Calculated properties

Li2Ti6O13 (C2/m), In substituting for Ti (site 2 of 3), 1 in 12 by r2SCAN0 (remark: doubtful) -> calculated largest energy gap near the Fermi level 3.295 eV [lab value: undoped Li2Ti6O13 (C2/m): band gap 3.52 eV (powder)]
Ti2Pd2AlSb (I-42d, No. 122), Au substituting for Pd (AuPd), 1 in 8 by HSE06 hybrid DFT -> calculated largest energy gap near the Fermi level 0.789 eV, calculated electronic gap between occupied and empty levels 0.000 eV
wolframite-type indium vanadate (P2/c, No. 13), Hf substituting for vanadium (Hf_V), 1 in 4 by DD-RSH-CAM -> calculated largest energy gap near the Fermi level 2.729 eV, calculated electronic gap between occupied and empty levels 2.729 eV, net spin magnetization integrated over the cell 1 μB, largest on-site spin moment 0.534 μB
Cd4HfSnO8 (P2/m, No. 10), neutral O vacancy defect (VO) (next to 4 Cd and 1 Sn), 28-atom cell by LC-ωPBE -> calculated largest energy gap near the Fermi level 5.942 eV, calculated electronic gap between occupied and empty levels 5.942 eV
Cd4SeTe3 (Pm, No. 6), neutral Cd vacancy defect (VCd) (site 6 of 8), 32-atom cell by HSE06 hybrid DFT (remark: doubtful: the run may have ended in a false, metastable or unconverged electronic or spin state) -> calculated largest energy gap near the Fermi level 1.259 eV, calculated electronic gap between occupied and empty levels 0.000 eV
β-lithium orthotantalate (C2/c, No. 15) by HSE06 hybrid DFT -> calculated largest energy gap near the Fermi level 6.125 eV, calculated electronic gap between occupied and empty levels 6.125 eV [lab value: smallest direct gap 4.85 eV (diffuse reflectance)]
Mg5ZnO6 (R3, No. 146), Ag substituting for Mg (AgMg) (site 3 of 3), 1 in 20 by AM05 -> calculated largest energy gap near the Fermi level 1.848 eV, calculated electronic gap between occupied and empty levels 0.247 eV
lithium tetraiodogallate (I-4, No. 82), Pb substituting for Ga (PbGa), 1 in 5 by HSE06 hybrid DFT -> calculated largest energy gap near the Fermi level 2.295 eV, calculated electronic gap between occupied and empty levels 0.786 eV, net spin magnetization integrated over the cell 1 μB, largest on-site spin moment 0.158 μB
In2STe2 (Cm, No. 8), neutral S-on-Te antisite (STe), 35-atom cell by r2SCAN+D4 -> calculated largest energy gap near the Fermi level 1.529 eV, calculated electronic gap between occupied and empty levels 1.529 eV
Ca2LaBiO6 (R-3, No. 148) by WC -> calculated largest energy gap near the Fermi level 2.491 eV, calculated electronic gap between occupied and empty levels 2.491 eV
CsRbLi2Br4 (Amm2, No. 38), Se substituting for Br (SeBr) (site 2 of 3), 1 in 16 by r2SCAN meta-GGA -> calculated largest energy gap near the Fermi level 3.327 eV, calculated electronic gap between occupied and empty levels 0.901 eV
CdHgZnSe3 (P1, No. 1), Ga substituting for Hg (GaHg) (site 2 of 2), 1 in 4 by r2SCAN meta-GGA -> calculated largest energy gap near the Fermi level 0.498 eV, calculated electronic gap between occupied and empty levels 0.000 eV